SrMgGaGe2 in I-4m2 by OFR2 -> volume 21.9 Å³ per atom
silver zinc indium sulfide AgZn3InS5 in P1, no. 1 by GGA-PBEsol -> volume 20.9 Å³ per atom
strontium gold magnesium germanide SrAu2MgGe in Imm2, no. 44 by HSE06 -> volume 22.5 Å³ per atom
tantalum iridium silicide TaIrSi2 in Pmc2_1, no. 26 by PET-OMat-S (machine-learned potential) -> volume 14.8 Å³ per atom
AuAgLu2Sr2S6 in Amm2, no. 38 by GGA-PBEsol -> volume 21.4 Å³ per atom
titanium zinc oxide Ti3ZnO in P6_3/mmc, no. 194 by LDA -> volume 12.9 Å³ per atom
CaRbH2F in P4/mmm, no. 123 by PET-MAD-S 1.6+D3(BJ) (machine-learned potential) -> volume 17.7 Å³ per atom
Co2InGe2 in P-3m1 by TM -> volume 14.8 Å³ per atom
lithium magnesium tin selenide Li2MgSnSe4 in I-4, no. 82 by GGA-PBEsol -> volume 25.4 Å³ per atom
tungsten aluminum carbide W2AlC in P6_3/mmc, no. 194 by optB88-vdW -> volume 13.3 Å³ per atom
Ag4IrCu intermetallic in I422, no. 97 by BEEF-vdW -> volume 18.0 Å³ per atom
VGe in P213 by HSE06 -> volume 14.0 Å³ per atom
vanadium selenide VSe4 in P4/mcc, no. 124 by SG4 -> volume 20.2 Å³ per atom
HfIrCu4 intermetallic in F-43m, no. 216 by SOGGA11 -> volume 14.0 Å³ per atom
Rb2Cs2TeHI in Imm2, no. 44 by PET-MAD-S 1.6+D3(BJ) (machine-learned potential) -> volume 42.8 Å³ per atom
Ba2MgIn3 in Cm, -1.5% biaxial strain in the (001) plane by r²SCAN -> volume 32.4 Å³ per atom
Hg2SnSiAs4 in I-42m by GGA-PBEsol -> volume 26.0 Å³ per atom
radium cadmium antimonide RaCd2Sb2 in P-3m1, no. 164, P = 6 GPa by GGA-PBEsol -> volume 29.1 Å³ per atom
indium(III) nitride, -0.8% strain applied along the [11-20] axis by GGA-PBEsol -> volume 15.3 Å³ per atom [measured: unstrained InN (P63mc): volume 15.39 Å³/atom (diffraction)]
H3OI in R3m, no. 160 by LDA (remark: doubtful: it relaxed to a cell whose proportions differ from the given one's by over 8%) -> volume 14.7 Å³ per atom
TaCaNO2 in P4mm, no. 99 by MS0 -> volume 13.6 Å³ per atom
rock-salt GaP in Fm-3m by PET-OMAD-S (machine-learned potential) -> volume 16.5 Å³ per atom [measured: GaP (F-43m): volume 20.24 Å³/atom (diffraction)]
InGaN2 in P3m1, -1% uniaxial strain along [0001] by r²SCAN -> volume 13.4 Å³ per atom
Ca2ZnO3 in Immm by HSE06 -> volume 12.5 Å³ per atom
Sc2HgSe2Te2 in C2, no. 5, -1.5% (001) biaxial strain by r²SCAN -> volume 33.2 Å³ per atom
Zn3IrSn8 intermetallic in Pm-3m, no. 221 by HSE06 -> volume 24.2 Å³ per atom
Ti2Ag intermetallic in I4/mmm, no. 139, -1% strain applied along the [100] axis by LDA -> volume 16.0 Å³ per atom
barium silver oxide Ba2Ag2O3 in C2/m, no. 12 by GGA-PBEsol -> volume 22.1 Å³ per atom
MgYAuGa intermetallic in F-43m, no. 216, -1% strain applied along the [110] axis by MACE-MPA-0 (machine-learned potential) -> volume 20.6 Å³ per atom
AgCuLa2Ca2P4 in Cm, no. 8 by r2SCAN+rVV10 -> volume 24.2 Å³ per atom
ScRuGa intermetallic in Cmcm, no. 63 by HSEsol -> volume 16.2 Å³ per atom
IrCuZn4 in P4/mmm by OFR2 -> volume 16.0 Å³ per atom